{"formula": "rock-salt scandium phosphide", "xc": "r2SCAN+rVV10", "volume [Å³/atom]": 18.7, "lab value": "volume 18.74 Å³/atom (diffraction)"}
{"formula": "Ge2KTe3Tl", "sg": "P2_13, cubic", "xc": "r2SCAN+rVV10", "volume [Å³/atom]": 32.8}
{"formula": "BeGa2Te2", "sg": "P3m1, trigonal", "xc": "r2SCAN+rVV10", "volume [Å³/atom]": 25.2}
{"formula": "IrNi2O5", "sg": "P-1, triclinic", "xc": "HSE06", "volume [Å³/atom]": 10.5}
{"formula": "L10 NiPt", "sg": "P4/mmm", "xc": "r2SCAN", "volume [Å³/atom]": 13.1}
{"formula": "Ca3O2", "sg": "Cmcm, orthorhombic", "xc": "r2SCAN", "volume [Å³/atom]": 19.8}
{"formula": "ThPaZr2Sb2", "sg": "I4mm", "xc": "r2SCAN", "volume [Å³/atom]": 26.4}
{"formula": "CO5SbTi", "sg": "C2/m, monoclinic", "xc": "r2SCAN+U+rVV10", "volume [Å³/atom]": 15.8}
{"formula": "Co4Fe3In", "sg": "Im-3m, cubic", "xc": "r2SCAN", "volume [Å³/atom]": 12.3}
{"formula": "Bi2ZnFeTe5", "sg": "Cm", "xc": "r2SCAN+rVV10", "volume [Å³/atom]": 31.7}
{"formula": "As2Se5Zr", "sg": "P-3m1, trigonal", "xc": "r2SCAN+rVV10", "volume [Å³/atom]": 24.2}
{"formula": "K3NaRu2O8", "sg": "C2/c", "xc": "r2SCAN", "volume [Å³/atom]": 16.5}
{"formula": "AlAs2Cu3", "sg": "C2/m, monoclinic", "xc": "r2SCAN+rVV10", "volume [Å³/atom]": 16.9}
{"formula": "SrNb2", "sg": "Cmcm", "xc": "r2SCAN", "volume [Å³/atom]": 31.0}
{"formula": "C2Ni2Y", "sg": "Cmcm, orthorhombic", "xc": "r2SCAN", "volume [Å³/atom]": 11.2}
{"formula": "BeAs2O6", "sg": "C2", "xc": "r2SCAN+rVV10", "volume [Å³/atom]": 11.8}
{"formula": "GaGe3N5", "sg": "Pm, monoclinic", "xc": "r2SCAN", "volume [Å³/atom]": 12.1}
{"formula": "CuFe2RbSe4", "sg": "P3_1, trigonal", "xc": "HSEsol", "volume [Å³/atom]": 24.5}
{"formula": "B4CN4", "sg": "P-3m1, trigonal", "xc": "r2SCAN+rVV10", "volume [Å³/atom]": 8.8}
{"formula": "ZnRh2SiS6", "sg": "R-3m", "xc": "r2SCAN+rVV10", "volume [Å³/atom]": 17.3}
{"formula": "Lu2O5Zr", "sg": "P1, triclinic", "xc": "r2SCAN", "volume [Å³/atom]": 13.0}
{"formula": "Cr2Zn", "sg": "I4/mmm, tetragonal", "xc": "r2SCAN", "volume [Å³/atom]": 13.7}
{"formula": "SnOS", "sg": "Pca21", "xc": "r2SCAN+rVV10", "volume [Å³/atom]": 19.0}
{"formula": "Ge3Rh5Sr", "sg": "P6_3/m, hexagonal", "case": "no spin", "xc": "r2SCAN", "volume [Å³/atom]": 16.2}
{"formula": "CeHgO3Rb", "sg": "Imm2, orthorhombic", "xc": "r2SCAN", "volume [Å³/atom]": 19.0}
{"formula": "pyrite-type NiS2", "sg": "Pa-3", "xc": "r2SCAN", "volume [Å³/atom]": 15.4, "lab value": "volume 15.32 Å³/atom (295 K, diffraction)"}
{"formula": "α-RbN3", "sg": "I4/mcm", "xc": "r2SCAN", "volume [Å³/atom]": 18.6}
{"formula": "GeSe6Y2Zr", "sg": "Pnnm, orthorhombic", "xc": "r2SCAN+rVV10", "volume [Å³/atom]": 23.8}
{"formula": "InC", "sg": "P-3", "xc": "r2SCAN+rVV10", "volume [Å³/atom]": 17.6}
{"formula": "half-Heusler AsLiMn", "xc": "r2SCAN", "volume [Å³/atom]": 18.0, "lab value": "AsLiMn (P4/nmm): volume 18.72 Å³/atom (diffraction)"}
{"formula": "cesium tellurite", "sg": "P-3m1, trigonal", "xc": "r2SCAN", "volume [Å³/atom]": 26.8}
{"formula": "As2Au5Ti2", "sg": "C2/m, monoclinic", "xc": "r2SCAN+rVV10", "volume [Å³/atom]": 18.0}